compound & space group & case & theory & remark & result & measured \\
\hline
AuIrNb6 & Pm-3 & - & r²SCAN+SOC & - & formation enthalpy -0.33 eV/atom & - \\
trirutile-type nickel tantalate & - & Bi_Ta defect, site fraction 1/8 & TASK & - & net μ_spin per cell 8.008 μ_B; largest single-site spin moment (m_max) 1.715 μ_B & - \\
Zn3Sr & C2/m & - & HISS & - & N(E) within ~0.4 eV of EF 0.401 states/eV per atom & - \\
ordered PbS0.5Se0.5 (101) surface & P4/nmm & 12.3 Å thin film & r²SCAN & - & calculated minimum vertical band gap 1.044 eV & bulk PbS0.5Se0.5 (alloy, Fm-3m): band gap 0.33 eV (300 K) \\
GaPtSc & Pnma & - & r²SCAN & - & formation enthalpy -1.17 eV/atom & - \\
CrLiGe2O6 (001) surface & C2/c & 10.2 Å thin film & HSE12 & - & valence band maximum below the vacuum level 7.51 eV & - \\
Ti2MoAu & P4/mmm & (110) surface, 9.1 Å film & r²SCAN+SOC & - & N(E) within ~0.2 eV of EF 0.786 states/eV per atom & - \\
brownmillerite-type dicalcium aluminate & - & Ge_Al defect (4-fold site), site fraction 1/8 & r²SCAN0 & - & calculated HOMO-LUMO energy gap ΔEHL 2.936 eV; net μ_spin per cell 1 μ_B; largest single-site spin moment (m_max) 0.173 μ_B & - \\
Ir3Ni & I4/mmm & (100) surface, 9.4 Å film & HSE06 & - & calculated band gap Eg 0.00 eV & - \\
MgPb3S2Se2 & R3m & (11-20) surface, 10.3 Å film & HSE06 & - & EA 3.67 eV & - \\
Ta5HfC6 & C2/m & Mn_Ta defect (site 3 of 3), site fraction 1/15 & PBEsol+DMFT & - & maximum dynamically screened moment of a d shell in the paramagnetic state 2.472 μ_B; largest equal-time local magnetic moment of any d shell 2.945 μ_B & - \\
K3Cl2I (11-20) surface & P-3m1 & 9.2 Å thin film & HSE06 & - & EA 1.39 eV & - \\
CdVO3 & Pnma & (100) surface, 7.1 Å film & BEEF-vdW & doubtful: the gap is so narrow that the bands may be crossed or inverted & calculated band gap Eg 0.08 eV & - \\
L12 Pt3Co & - & Mn_Co defect, site fraction 1/8 & r²SCAN & - & substitutional energy -1.43 eV & - \\
tetradymite-type Sb2SeTe2 & - & In_Sb defect, site fraction 1/14 & r²SCAN+D3(BJ) & - & substitutional energy -0.77 eV & - \\
iron trigallide & P42/mnm & Os_Fe defect, site fraction 1/8 & r²SCAN+SOC & - & calculated largest gap near EF 0.552 eV; calculated HOMO-LUMO energy gap ΔEHL 0.552 eV & - \\
Sn5Nb & Pmma & substitutional vanadium on the niobium site, site fraction 1/4 & HISS & - & N(E) within ~0.4 eV of EF 0.359 states/eV per atom & - \\
VTi3C2P2 (11-20) surface & P3m1 & 4.7 Å thin film & r²SCAN & - & N(E) within ~0.2 eV of EF 0.478 states/eV per atom & - \\
Mg2Zn5O7 & Imm2 & Cu substituting for Zn (site 1 of 3), 1 in 10 & r²SCAN & - & net μ_spin per cell 1 μ_B; largest single-site spin moment (m_max) 0.658 μ_B & - \\
MnC2O6 & R-3 & sheet, 1 layer & r²SCAN & doubtful & effective mass of electrons 6.04 m_0 & - \\
gallium(II) sulfide (001) surface & Pnnm & 10.9 Å thin film & HISS & - & valence band maximum below the vacuum level 6.14 eV & GaS (P63/mmc): ionisation energy 6.5 eV \\
Al2ScN3 & P-6m2 & - & B3PW91 & - & calculated largest gap near EF 4.043 eV; calculated HOMO-LUMO energy gap ΔEHL 4.043 eV & - \\
ordered Hf0.5Zr0.5As0.5P0.5 (11-20) surface & R3m & 3.7 Å thin film & r²SCAN & - & electron work function 4.46 eV & - \\
SnIn2Rh2 & - & (10-10) film, slab thickness of about 8 Å, indexed in the ordered cell, In atoms nearest the surface replaced with Al & SOGGA & - & electron work function 4.52 eV & - \\
hexagonal perovskite Nb4Ba5O15 & - & Ni_Nb defect (3-fold site), site fraction 1/4 & LDA+U & - & net μ_spin per cell 1 μ_B; largest single-site spin moment (m_max) 0.332 μ_B & - \\
RbCl2 & I4/mmm & - & r²SCAN & - & calculated largest gap near EF 2.744 eV; calculated HOMO-LUMO energy gap ΔEHL 2.744 eV & - \\
PdPtGe4 & R-3m & Au_Pt defect, site fraction 1/4 & r²SCAN & - & N(E) within ~0.4 eV of EF 0.405 states/eV per atom & - \\
PtIr5Sc6 (010) surface & Cmmm & 6.6 Å thin film & HISS & - & N(E) within ~0.2 eV of EF 0.322 states/eV per atom & - \\
ordered MgMo0.5W0.5N2 & C2/m & - & OFR2 & doubtful: it includes the strain energy of another functional's geometry & mixing enthalpy with respect to P63/mmc MgMoN2 and P63/mmc MgWN2 -3.095 meV atom⁻¹ & - \\
HgTl2SiSe4 & I-42m & neutral H_i defect, 32-atom supercell & HSE06 & - & calculated largest gap near EF 1.468 eV; calculated HOMO-LUMO energy gap ΔEHL 0.000 eV & - \\
MnVFe16Pd6 & Fmmm & - & r²SCAN & doubtful & N(E) within ~0.4 eV of EF 0.811 states/eV per atom; degree of spin polarisation around EF -66.37 %; largest single-site spin moment (m_max) 3.665 μ_B & - \\
Bi2HgSn2 (001) surface & P-1 & 23.0 Å thin film & optB86b-vdW & doubtful: it includes the strain energy of another functional's geometry & E_surf 0.66 J/m^2 & - \\